DFT results

Formula; Symmetry; Case; measured; Theory; Remark; Result
W3TaSSe7; Cm; V(W) (q = 0) defect (next to 2 S and 4 Se), 24-atom cell; -; r2SCAN+SOC; doubtful: the average over energy may be far from the value at the Fermi level itself, and can even change the other way; electronic DOS in a window of about ±0.4 eV centered on the Fermi energy 0.360 states/eV per atom
CoMo2Ti3; P4/mmm; -; -; r2SCAN+rVV10; -; "electronic DOS in a window of about ±0.4 eV centered on the Fermi energy 1.018 states/eV per atom; spin polarization around the Fermi energy 3.24 %; highest spin magnetic moment among all atomic sites 1.224 Bohr magnetons"
MoTi3Si4; Cmc21; -; -; HSE06; -; electronic DOS in a window of about ±0.4 eV centered on the Fermi energy 0.456 states/eV per atom
Ti3AgCu4; Pmm2; -; -; optB88-vdW; -; electronic DOS in a window of about ±0.4 eV centered on the Fermi energy 0.847 states/eV per atom
NbCs2ClI5; I4mm; Te(Cl) defect, 1 in 4; -; LDA; -; electronic DOS in a window of about ±0.4 eV centered on the Fermi energy 0.681 states/eV per atom
SnAuMg4; R-3m; O(i) (q = 0) defect, 24-atom cell; -; r2SCAN; -; electronic DOS in a window of about ±0.4 eV centered on the Fermi energy 0.364 states/eV per atom
Cu2AgO4; P-1; Cd(Cu) defect (site 1 of 2), 12.5% Cd; -; r2SCAN; -; electronic DOS in a window of about ±0.4 eV centered on the Fermi energy 0.330 states/eV per atom
Au5Sn; R32; Cu substituting for Au (next to 10 Au and 2 Sn), 1 in 20; -; PBEsol; -; electronic DOS in a window of about ±0.4 eV centered on the Fermi energy 0.289 states/eV per atom
Ga4N2AsSb; P-4m2; neutral Ga-on-Sb antisite, 32-atom cell; -; rMS-RPBEl; doubtful; electronic DOS in a window of about ±0.4 eV centered on the Fermi energy 0.186 states/eV per atom
ZrHf3N2; P-3m1; Mo(Zr) defect, 1 in 6; -; BEEF-vdW; -; electronic DOS in a window of about ±0.4 eV centered on the Fermi energy 0.643 states/eV per atom
ZnRh2; I4/mmm; Al(Zn) defect, 1 in 9; -; N12; -; electronic DOS in a window of about ±0.4 eV centered on the Fermi energy 1.182 states/eV per atom
AlZn2Y4Mg; R-3m; Sc(Y) defect (14-fold site), 1 in 16; -; r2SCAN; -; electronic DOS in a window of about ±0.4 eV centered on the Fermi energy 0.760 states/eV per atom
CuSbSnS4; Imma; H(i) (q = 0) defect, 28-atom cell; -; rev-vdW-DF2; -; electronic DOS in a window of about ±0.4 eV centered on the Fermi energy 0.220 states/eV per atom
W4Ta2CN5; P3m1; V(C) (q = 0) defect, 48-atom cell; -; TM; -; electronic DOS in a window of about ±0.4 eV centered on the Fermi energy 0.332 states/eV per atom
Ti5Ga3; C2/c; -; -; r2SCAN; -; "electronic DOS in a window of about ±0.4 eV centered on the Fermi energy 0.695 states/eV per atom; spin polarization around the Fermi energy -2.87 %; highest spin magnetic moment among all atomic sites 0.710 Bohr magnetons"
PtSeTe; P-3m1; Bi(Te) defect, 25% Bi; -; r2SCAN+D3(BJ); -; electronic DOS in a window of about ±0.4 eV centered on the Fermi energy 0.324 states/eV per atom
ZnIr2Y3Mg3; P31m; V(Y) (q = 0) defect, 27-atom cell; -; LDA; -; electronic DOS in a window of about ±0.4 eV centered on the Fermi energy 0.633 states/eV per atom
Pt2RuTa; P4/mmm; -; -; HSE06; -; electronic DOS in a window of about ±0.4 eV centered on the Fermi energy 0.441 states/eV per atom
Si4CGe3; P-4m2; V(C) (q = 0) defect, 64-atom cell; -; PBEsol; -; electronic DOS in a window of about ±0.4 eV centered on the Fermi energy 0.166 states/eV per atom
Mo4V; R-3m; -; -; r2SCAN; -; electronic DOS in a window of about ±0.4 eV centered on the Fermi energy 0.524 states/eV per atom
SnTi3C; C2/m; Ta(Ti) defect (site 2 of 2), 1 in 18; -; r2SCAN+SOC; -; electronic DOS in a window of about ±0.4 eV centered on the Fermi energy 0.866 states/eV per atom
In4Ir2Y3; P-6; -; -; vdW-DF-cx; -; electronic DOS in a window of about ±0.4 eV centered on the Fermi energy 0.576 states/eV per atom
YTiIr2Al; I-4m2; neutral Ir vacancy, 25-atom cell; -; optB88-vdW; -; electronic DOS in a window of about ±0.4 eV centered on the Fermi energy 0.791 states/eV per atom
BiInTi6; Pm-3; He(i) (q = 0) defect, 32-atom cell; -; PBEsol; -; electronic DOS in a window of about ±0.4 eV centered on the Fermi energy 1.421 states/eV per atom
AgAu5; P-6m2; -; -; rMS-RPBEl; doubtful; electronic DOS in a window of about ±0.4 eV centered on the Fermi energy 0.331 states/eV per atom
Hf5Co2Pt; Fmmm; -; -; HSE12s; -; electronic DOS in a window of about ±0.4 eV centered on the Fermi energy 0.804 states/eV per atom
SrInP; Pnma; -; -; r2SCAN; -; electronic DOS in a window of about ±0.4 eV centered on the Fermi energy 0.172 states/eV per atom
RhIrMg4Ge2; P-6m2; Al(Ge) defect (next to 3 Ir), 1 in 8; -; PBEsol; -; electronic DOS in a window of about ±0.4 eV centered on the Fermi energy 0.348 states/eV per atom
double perovskite WCoBa2O6; -; -; ordered moment = 2 μB (cubic double perovskite, rock-salt ordered, powder, for Co, 2 K, neutron diffraction); LDA; -; "electronic DOS in a window of about ±0.4 eV centered on the Fermi energy 0.336 states/eV per atom; spin polarization around the Fermi energy -92.12 %; highest spin magnetic moment among all atomic sites 2.569 Bohr magnetons"
Ga12Pd11NiHf12; P3; -; -; HSE06; -; electronic DOS in a window of about ±0.4 eV centered on the Fermi energy 0.257 states/eV per atom
Ni2CoTi2Si4; P-3m1; Si(Ni) (q = 0) defect, 36-atom cell; -; HSE06; -; electronic DOS in a window of about ±0.4 eV centered on the Fermi energy 0.183 states/eV per atom
AlCu2Ag; Pm; Au(Ag) defect (next to 2 Ag, 5 Al and 5 Cu), 12.5% Au; -; WC; -; electronic DOS in a window of about ±0.4 eV centered on the Fermi energy 0.278 states/eV per atom